First-principles data

Compound	Space group	System	Functional	Remark	Result	expt.
tetragonal Ti₃Cu₂	I4/mmm	at 4 GPa	r2SCAN	-	lowest optical phonon at the zone centre (negative if imaginary) 157.7 cm⁻¹	-
monoclinic HgZnCdSe₃	Cc	+2% uniaxial strain along [010]	TPSSh	-	calculated band gap 0.89 eV	-
La2Au4ZnGaIn2	C222	-	PBEsol	-	density 10.81 g/cm³; mean distance to the nearest neighbour 2.823 Å; lattice constant a 5.976 Å; lattice constant b 12.35 Å; lattice constant c 5.952 Å; mean distance from the La site to its 16 nearest neighbours 3.506 Å	-
tetragonal ordered BaSe₀.₇₅Te₀.₂₅	I4/mmm	-	PBE0	-	calculated smallest direct gap 3.315 eV	-
tetragonal Ba₂Mg	I4/mmm	-	HSE06	-	density of states within about 0.2 eV of the Fermi level 0.972 states/eV per atom; mean Fermi velocity 4.201 10⁵ m/s; shear modulus (Hill average) 8.29 GPa; Young's modulus (Hill average) 20.27 GPa; elastic constant C11 21.22 GPa; elastic constant C12 7.92 GPa	-
C15 NbCr₂	-	-	PBEsol	-	volume 13.5 Å³/atom	volume 14.13 Å³/atom (diffraction)
tetragonal GeS₂	I4₁/amd	-	MACE-MPA-0 (machine-learned potential)	without LO-TO splitting	top optical phonon 389 cm-1	-
trigonal TeP₂O₆F₂	P3̄	-	r²SCAN+D3(BJ)	-	calculated smallest direct gap 4.263 eV	-
orthorhombic Mo₂IrCuAl₂	F222	-	PBEsol	without LO-TO splitting	top optical phonon 377 cm-1	-
monoclinic ordered In₀.₅Ga₀.₂₅Al₀.₂₅As	Cm	-	HSE06	-	calculated smallest direct gap 0.924 eV	-
monoclinic ordered Cs₀.₅Rb₀.₅CuBr₀.₅Cl₁.₅	Cm	-	r2SCAN	-	energy of formation -1.37 eV/atom	-
tetragonal YZnNiGe₂	I4̄m2	-	r2SCAN	-	resistivity from phonons at 300 K (in the basal plane) 15.93 μΩ cm; resistivity from phonons at 300 K (along c) 22.18 μΩ cm; electron-phonon coupling constant λ 0.247; electrons' mean free path at 300 K 12.52 nm	-